Calculations on the hafnium cobalt iridium silicide HfCoIr₂Si₄ [Pm, monoclinic] with GGA-PBEsol yield an average volume per atom of 14.2 A^3/atom. Calculations on the hafnium titanium nitride HfTiN₂ [P4/nmm, tetragonal] with GGA-PBEsol yield a density of electronic states g(E) within roughly 0.2 eV on either side of the Fermi level of 0.394 states/eV per atom. With GGA-PBEsol, we obtain for GeSi₃O₈ [Immm, orthorhombic] a maximum first-shell Ge–neighbour separation r_max of 1.883 Å. Calculations on TiW2MoS8 [P3m1] with r2SCAN+rVV10 (remark: doubtful: it includes the strain energy of another functional's geometry) yield an enthalpy of formation of -1.09 eV per atom. Calculations on the niobium tantalum silicide NbTaSi₂ [Pmm2, orthorhombic] (uniaxial strain ε = -1% along [001]) with GGA-PBE yield a theoretical bandgap energy of 0.00 eV. With SevenNet-0 (machine-learned potential), we obtain for TaNb5As2P4 [Imm2] (+0.5% uniaxial strain along [001]) an average volume per atom of 16.8 A^3/atom. With HSE06@PBE, we obtain for ZrSe2 [P42/nmc] a theoretical bandgap energy of 1.18 eV. Experimentally, ZrSe2 (P-3m1) has an optical gap of 1.2 eV (nominal composition, actually Se-deficient, optical measurements). With MACE-MPA-0+D3(BJ) (machine-learned potential), we obtain for TiO2(B) [C2/m] an enthalpy of formation of -3.22 eV per atom. When TiO2 (rutile, P42/mnm) is measured, the formation enthalpy is -218 kcal/mol. Calculations on the Pt-Ni-Ga compound PtNiGa₂ [P4/mmm, tetragonal] (+2.4% biaxial strain in (001), no Poisson relaxation) with GGA-PBEsol yield a density of electronic states g(E) within roughly 0.2 eV on either side of the Fermi level of 0.475 states/eV per atom and a ⟨σ∥⟩ (tension positive) of 7.292 GPa. Calculations on the cadmium scandium sulfide CdSc₂S₄ [I4̄, tetragonal] with LDA yield a harmonic average of the effective mass of holes over crystal directions of 2.168 mₑ. With GGA-PBEsol, we obtain for Ir₄GeSi [R3̄m, rhombohedral] a density of 15.95 g/cm3, a mean nearest-neighbour (NN) spacing of 2.425 Å, an a-axis length of 3.993 Å, a c lattice constant of 19.67 Å and a mean distance d_avg of the 10 nearest atoms from the Ir site of 2.678 Å. With HSE06@PBE, we obtain for 2H-zinc selenide ((0001)-plane biaxial strain: -1%) a theoretical bandgap energy of 2.44 eV. In the lab, unstrained ZnSe (wurtzite, P63mc) shows a band gap of 2.8 eV (0 K, direct). With MACE-MPA-0 (machine-learned potential), we obtain for As₂GaN₃ [P3m1, trigonal] an average volume per atom of 16.9 A^3/atom. Calculations on Sc₂Ge₂Te₅ [P3̄m1, trigonal] with LDA yield an average volume per atom of 27.1 A^3/atom. Calculations on Cr₃PO₇ [R3m, rhombohedral] with GGA-PBEsol yield a net magnetization of 0.82 μ_B/atom. Calculations on the magnesium zinc selenide Mg₅ZnSe₆ [C2/m, monoclinic] with MACE-MPA-0 (machine-learned potential) yield an average volume per atom of 20.6 A^3/atom. With PBE+U, we obtain for the magnesium nickel chromium oxide Mg₃NiCr₈O₁₆ [Cm, monoclinic] an enthalpy of formation of -2.49 eV per atom. Calculations on the titanium nickel silicide TiNiSi₂ [P4/mmm, tetragonal] ((001)-plane biaxial strain: +3%) with PET-OMat-S (machine-learned potential) yield an energy relative to the unstrained structure of 13.65 meV/atom and a ⟨σ∥⟩ (tension positive) of 5.425 GPa. Calculations on the Mn-Fe compound Mn₅Fe₃ [I4/mmm, tetragonal] with MEAM (force field) yield an average volume per atom of 12.2 A^3/atom. Calculations on the indium aluminum nitride In₃AlN₄ [R3m, rhombohedral] with r²SCAN yield a theoretical bandgap energy of 0.38 eV. With GGA-PBEsol, we obtain for WC-type zirconium monotelluride an average volume per atom of 23.2 A^3/atom. Experiment gives ZrTe (P-6m2) a volume of 23.68 Å³/atom (diffraction). With GGA-PBE, we obtain for the lanthanum yttrium aluminum oxide La₃YAl₄O₁₂ [Im3̄m, cubic] a theoretical bandgap energy of 3.37 eV. Calculations on BeZnSTe [Cm, monoclinic] (+1.6% biaxial strain in (001), no Poisson relaxation) with HSE06@PBE yield a theoretical minimum direct energy gap of 2.627 eV. Calculations on zinc-blende gallium nitride [F4̄3m, cubic] with LDA yield a harmonic average of the effective mass of holes over crystal directions of 0.362 mₑ. Experimentally, GaN (zincblende, wurtzite) has a hole mass of 0.6 m_e (300 K). Calculations on lanthanum zirconate pyrochlore (uniaxial strain ε = -2% along [110]) with GGA-PBEsol yield a density of 6.194 g/cm3, a mean nearest-neighbour (NN) spacing of 2.149 Å, a smallest first-neighbour distance of oxygen of 2.074 Å, a maximum first-shell O–neighbour separation r_max of 2.327 Å and a mean lateral strain ε_lat of 0.563 %. As measured, unstrained La2Zr2O7 (pyrochlore, Fd-3m) has a density of 6.07 g/cm³ (single crystal, X-ray density, X-ray diffraction). Calculations on Pt3Ni3Pb2 [P-4m2] with RPBE yield an average volume per atom of 16.3 A^3/atom. Calculations on the titanium nickel silicide Ti₇NiSi₈ [Pm, monoclinic] ((001)-plane biaxial strain: -0.75%) with PET-OMat-S (machine-learned potential) yield an average volume per atom of 14.5 A^3/atom. With LDA, we obtain for AlB₃N₃P [Pmm2, orthorhombic] an average electron effective mass of 0.46 mₑ. Calculations on the Ni-Au-Sn compound NiAuSn₈ [C222, orthorhombic] (+2.4% biaxial strain in (100), no Poisson relaxation) with GGA-PBEsol yield a density of electronic states g(E) within roughly 0.2 eV on either side of the Fermi level of 0.421 states/eV per atom, an energy relative to the unstrained structure of 11.76 meV/atom and a ⟨σ∥⟩ (tension positive) of 3.103 GPa. With LDA, we obtain for Sb₂Te₂S [R3m, rhombohedral] (remark: doubtful) an average electron effective mass of 0.14 mₑ. With GGA-PBEsol, we obtain for Ru₄GeSi [P6̄m2, hexagonal] (under 4 GPa) a change in cell volume of -1.513 %. Calculations on Y2NiRuO6 [P21/c] with r²SCAN yield a maximum local spin moment of 1.580 Bohr magnetons.